Calculated properties

| compound | symmetry | system | measured | theory | remark | result |
|---|---|---|---|---|---|---|
| tetragonal MnSrP | No. 129 | pressurized to 3 GPa | - | DFT (PBEsol) | - | change in volume -6.232 % |
| K5AgO2Po | P4/mmm | - | - | HISS | - | elastic constant C13 16.18 GPa; elastic constant C33 44.03 GPa; elastic constant C44 7.70 GPa; Poisson's ratio (Hill average) 0.302; longitudinal speed of sound in a polycrystal 3.385 km/s; transverse speed of sound in a polycrystal 1.803 km/s |
| cubic silicon(IV) selenide | No. 205 | - | SiSe2 (phase not stated): formation enthalpy = -177.6 kJ/mol (single crystal, 298.15 K, fluorine combustion calorimetry) | DFT-LDA | - | formation energy -0.1 eV per atom |
| R-diniobium pentoxide | - | +1.5% biaxial strain parallel to (100), zero out-of-plane strain | unstrained Nb2O5 (orthorhombic, Pbam): band gap = 3.5 eV | MGGAC | - | theoretical smallest direct gap 3.596 eV |
| monoclinic In5Te6 | No. 12 | - | - | HSE06 hybrid DFT | - | volume 31 Å³ per atom |
| tetragonal Ti4HfN5 | No. 139 | [110] axis strained uniaxially by +2.25% | - | BEEF-vdW | - | density of states within about 0.2 eV of the Fermi level 0.447 states/eV per atom |
| Pb2CoTeO6 | R-3 | - | - | DFT-LDA | - | magnetic moment 0.3 μB per atom |
| orthorhombic Ge2SSe | No. 31 | +1.6% biaxial strain parallel to (010), zero out-of-plane strain | - | DFT-LDA | doubtful: it relaxed to a cell whose proportions differ from the given one's by over 8% | hole mass (harmonic mean over directions) 0.294 m_e; energy relative to the unstrained cell 3.339 meV/atom; mean in-plane stress, positive in tension 1.885 GPa |
| tetragonal ZrSi5C6 | No. 115 | - | - | DFT-LDA | - | theoretical smallest direct gap 0.730 eV |
| IrNiSi | P4/nmm | at 1.5 GPa | - | BEEF-vdW | - | volume 13 Å³ per atom |
| orthorhombic GaNi8Gd2Ge | No. 71 | - | - | PET-OMat-S (machine-learned potential) | without LO-TO splitting | highest zone-center phonon 299 cm⁻¹ |
| NpFe2Ge2 | I4/mmm | - | a = 3.918 Å (ThCr2Si2 type) | DFT (PBEsol) | doubtful | lattice constant a 3.963 Å; lattice constant c 9.726 Å; density 10.74 g/cm³; mean distance to the nearest neighbour 2.458 Å |
| RhPS | Pmn21 | - | - | r2SCAN meta-GGA | - | volume 16 Å³ per atom |
| CoAl4Ni2Cu | P4mm | - | - | PBEsol+DMFT | - | theoretical band gap 0.0 eV |
| orthorhombic VTlF8 | No. 38 | constrained to the TlNbF8 lattice | - | r2SCAN meta-GGA | - | onset of strong absorption (10 per μm) 3.513 eV; reflectance at 589 nm 10.44 %; refractive index at 589 nm 1.955; extinction coefficient at 589 nm 0.000; refractive index at 193 nm 1.513; extinction coefficient at 193 nm 0.820 |
| Hf3SiC | Cmcm | -1.6% biaxial strain in the (001) plane | - | r2SCAN meta-GGA | - | theoretical band gap 0.0 eV |
| tetragonal SiZr3O8 | No. 115 | - | - | DFT (PBEsol) | - | lowest optical phonon at the zone centre (negative if imaginary) -249.7 cm⁻¹; mean electronic relative permittivity 5.548; long-wavelength refractive index (mean over directions) 2.356 |
| hcp In | P63/mmc | - | In (I4/mmm): volume = 26.14 Å³/atom (diffraction) | r2SCAN meta-GGA | - | volume 27 Å³ per atom |
| hexagonal Ti2WSe6 | No. 187 | - | - | RPA@r2SCAN | - | formation energy -0.9 eV per atom |
| tetragonal Fe6W2SiGe3 | No. 107 | +2.4% equibiaxial strain in (001) | - | PET-OMAD-S (machine-learned potential) | - | volume 12 Å³ per atom |
| cubic Zn3LaO4 | No. 223 | - | - | HSE06 hybrid DFT | - | Poisson's ratio (Hill average) 0.351; longitudinal speed of sound in a polycrystal 5.539 km/s; transverse speed of sound in a polycrystal 2.656 km/s; elastic Debye temperature 381.6 K |
| VSeSN3Cl2 | P-1 | - | - | r2SCAN+rVV10 | - | lattice constant a 5.648 Å; lattice constant b 6.992 Å; lattice constant c 7.723 Å; density 3.091 g/cm³; mean distance to the nearest neighbour 1.810 Å |
| trigonal AlGa3Se3S | No. 156 | +1.5% equibiaxial strain in (0001) | - | revM11 | - | theoretical band gap 6.1 eV |
| orthorhombic GeZrF6 | No. 67 | - | - | SevenNet-0+D3(BJ) (machine-learned potential) | - | lowest optical phonon at the zone centre (negative if imaginary) -95.00 cm⁻¹ |
| TaNbNiAl | F-43m | on the lattice of TaMoNiAl | - | HSE06 hybrid DFT | - | theoretical band gap 0.0 eV |
| orthorhombic CdMn3O4 | No. 47 | constrained to the Mg3CdO4 lattice | - | MVS | - | theoretical band gap 0.0 eV |
| tetragonal AgRbC2 | No. 131 | - | - | SevenNet-0 (machine-learned potential) | - | lowest optical phonon at the zone centre (negative if imaginary) 25.94 cm⁻¹ |
| orthorhombic Co6Mn5Ge | No. 71 | [001] axis strained uniaxially by +1% | - | DFT (PBEsol) | - | magnetic moment 1.7 μB per atom |
| tetragonal Fe3GeO4 | No. 121 | pressurized to 3 GPa | - | DFT (PBEsol) | not the ground state | volume 12 Å³ per atom |
| tetragonal Mo7Mn | No. 123 | - | - | DFT (PBEsol) | - | density of states within about 0.2 eV of the Fermi level 0.854 states/eV per atom; spin polarisation near the Fermi level 32.07 %; largest spin moment on one atom 1.759 μB |
| tetragonal Pd6TiSc | No. 123 | - | - | PET-OMat-S (machine-learned potential) | - | elastic constant C44 95.99 GPa; Poisson's ratio (Hill average) 0.300; longitudinal speed of sound in a polycrystal 5.096 km/s; transverse speed of sound in a polycrystal 2.721 km/s; elastic Debye temperature 362.4 K |
| Rh2AuGe | Fm-3m | - | - | vdW-DF3-opt2 | - | density of states within about 0.2 eV of the Fermi level 0.626 states/eV per atom; mean Fermi velocity 3.828 10⁵ m/s |